Computed values

Calculations on KSe₂Tl (space group I4/mcm) with PET-MAD-S 1.6 (machine-learned potential) yield a volume per atom of 30 A^3/atom.

With DFT (PBEsol), we obtain for Ta2Mo3CrN6 (space group C2/m) a volume per atom of 10 A^3/atom.

Calculations on Cl₅O₂Y₂ (space group Cmmm) with DFT (PBEsol) yield a volume per atom of 25 A^3/atom.

With DFT (PBEsol), we obtain for MgScTi4Ni6 (space group I4/mmm) a volume per atom of 14 A^3/atom.

Calculations on Hf3AlP (space group Cmcm) with DFT (PBEsol) yield a volume per atom of 19 A^3/atom.

Calculations on AuPd₃Sn₆ (space group R3̄m) with DFT (PBEsol) yield a volume per atom of 22 A^3/atom.

With DFT (r2SCAN), we obtain for cubic BP a volume per atom of 12 A^3/atom. Experiment gives it a volume of 11.77 Å³/atom (diffraction).

Calculations on As₂Ba₃Ir₃NiRu₂Sb₄ (space group C2) with DFT (PBEsol) yield a volume per atom of 23 A^3/atom.

With BLYP, we obtain for Ta2Pt (space group I4/mcm) a volume per atom of 18 A^3/atom.

Calculations on CoCu₈ (space group I4/mmm) with DFT (PBEsol) yield a volume per atom of 11 A^3/atom.

Calculations on Al₂CaZn₄ (space group I4/mmm) with r²SCAN+D3(BJ)-ATM yield a volume per atom of 17 A^3/atom.

Calculations on N₃WY (space group C2/m) with DFT (PBEsol) yield a volume per atom of 14 A^3/atom.

Calculations on ZrNiZn3 (space group P21/m) with DFT (PBEsol) yield a volume per atom of 15 A^3/atom.

With PET-OMat-S+D3(BJ) (machine-learned potential), we obtain for PtS₂Se₄Sn₂ (space group C2/m) (remark: doubtful: it relaxed to a cell whose proportions differ from the given one's by over 8%) a volume per atom of 23 A^3/atom.

Calculations on As₇SbSc₆Y₂ (space group Imm2) with SevenNet-l3i5 (machine-learned potential) yield a volume per atom of 22 A^3/atom.

With DFT (PBEsol), we obtain for Se₈Ti₇Zr (space group Cm) a volume per atom of 17 A^3/atom.

Calculations on BaAgCuS2 (space group Cmme) with DFT (PBEsol) yield a volume per atom of 21 A^3/atom.

With MACE-MPA-0 (machine-learned potential), we obtain for SnSr₂ (space group Pnma) a volume per atom of 38 A^3/atom. Experiment gives it a volume of 37.95 Å³/atom (diffraction).

With DFT (r2SCAN), we obtain for Ca₂MnO₈V₂ (space group C2/m) a volume per atom of 12 A^3/atom.

Calculations on Ba₂LaO₃ (space group C2/m) with DFT (r2SCAN) yield a volume per atom of 20 A^3/atom.

Calculations on As2Sb2Se3 (space group C2/m) with r²SCAN+rVV10 yield a volume per atom of 26 A^3/atom.

Calculations on MnSi₂V₅ (space group P4̄m2) with DFT (PBEsol) yield a volume per atom of 12 A^3/atom.

With DFT (PBEsol), we obtain for HfZrRuCo (space group F-43m) a volume per atom of 16 A^3/atom.

With EAM (force field), we obtain for Al₆Cu (space group I4/mmm) a volume per atom of 15 A^3/atom.